Computed values

monoclinic ZrO2 | PET-OMat-S (machine-learned potential) | volume 12.0 Å³ per atom [experiment: volume = 11.73 Å³/atom (298 K, diffraction)]
zincblende AlP | GFN1-xTB (tight binding) | volume 21.5 Å³ per atom
hcp Co (P63/mmc) | MEAM (force field) | volume 11.1 Å³ per atom [experiment: volume = 11.08 Å³/atom (diffraction)]
TaMo2SbN2 (P4mm) | PBEsol | volume 13.3 Å³ per atom